DFT results

Formula	Symmetry	Case	measured	Theory	Remark	Result
tetragonal VRe2	#139	-	-	r2SCAN meta-GGA	-	enthalpy of formation -0.3 eV per atom
tetragonal GdSnC	#129	on the lattice of GdSnO	-	HSE06 hybrid DFT	-	lowest optical-branch frequency at the BZ center (negative for an imaginary mode) 52.36 cm^-1
tetragonal MoIr5Al4	#123	-	-	HSE12+SOC	-	density of states within about 0.2 eV of the Fermi energy 0.108 states/eV per atom
tetragonal Ba5Bi2OS	#123	-	-	GGA-PBEsol	-	ΘD (elastic) 189.7 K
tetragonal RbMgAgTe2	#119	-	-	PET-OMat-S (machine-learned potential)	-	B0 19 GPa
orthorhombic ordered Mg0.5Hg0.5Se	#31	-	-	GGA-PBEsol	-	enthalpy of formation -0.7 eV per atom
trigonal CdHg3Zn2S6	#156	-	-	r2SCAN meta-GGA	-	hole eff. mass (directional harmonic avg.) 0.269 m₀
tetragonal Mn2P	#140	+3.6% shear strain between [001] and [110]	-	DFT-LDA	without LO-TO splitting	highest phonon wavenumber at q = 0 (without LO–TO splitting) 531 cm^-1
FrRbAg2Te2	P-3m1	-	-	rev-vdW-DF2	-	calculated smallest direct gap 0.352 eV
rhombohedral Pb4SnTe5	#166	-3% biaxial strain in the (0001) plane	Pb0.8Sn0.2Te (alloy, Fm-3m): band gap 0.21 eV (300 K, p-type, near-surface region, from extrapolation of capacitance curve, electrolyte capacitance-voltage)	HSE06 hybrid DFT	-	calculated smallest direct gap 0.770 eV
rock-salt TaC	Fm-3m	+1.6% biaxial strain in the (110) plane	unstrained TaC (Fm-3m): plasma energy 7.9 eV (fit to optical phase data)	r2SCAN meta-GGA	-	density of states within about 0.2 eV of the Fermi energy 0.308 states/eV per atom; average band velocity magnitude at EF 9.712 10⁵ m/s; isotropically averaged Drude plasma energy 8.284 eV; direction-averaged ρλ 7.156 10⁻¹⁶ Ω m²; average in-plane stress (σxx + σyy)/2 (tensile > 0) 10.24 GPa
ZnCu	P-6m2	-	ZnCu (Pm-3m): band gap 0 eV (metallic, no gap)	r2SCAN meta-GGA	-	calculated VBM–CBM gap 0.0 eV
trigonal MgPb2SSe2	#156	-	-	r2SCAN meta-GGA	-	hole eff. mass (directional harmonic avg.) 0.233 m₀
tetragonal LaPtPb3	#107	-	-	N12	-	density of states within about 0.2 eV of the Fermi energy 0.460 states/eV per atom
BaSbAsO6	P312	at 8 GPa	-	r2SCAN meta-GGA	without LO-TO splitting	highest phonon wavenumber at q = 0 (without LO–TO splitting) 739 cm^-1
monoclinic ordered In0.25Ga0.75P	#6	at 1.5 GPa	-	HSE06 hybrid DFT	-	cell volume per atom 21 Å^3/atom